DFT results

compound, symmetry, case, theory, calculated largest eigenvalue gap in the neighborhood of the Fermi level [eV], calculated energy separation between the highest filled and lowest empty states [eV], experiment
gallium aluminum nitride GaAl2N3, P3m1, "O_N defect (site 5 of 6), 1 in 24", WC, 2.394, 0.000, "GaAl2N3 (alloy, P63mc): band gap = 4.87 eV (film, optical transmittance and reflectance)"
MgSiN2, R-3m, "Au substituting for Mg, 1 in 7", vdW-DF-cx, 2.535, 0.000, undoped MgSiN2 (Pna21): band gap = 5.6 eV (X-ray emission and absorption)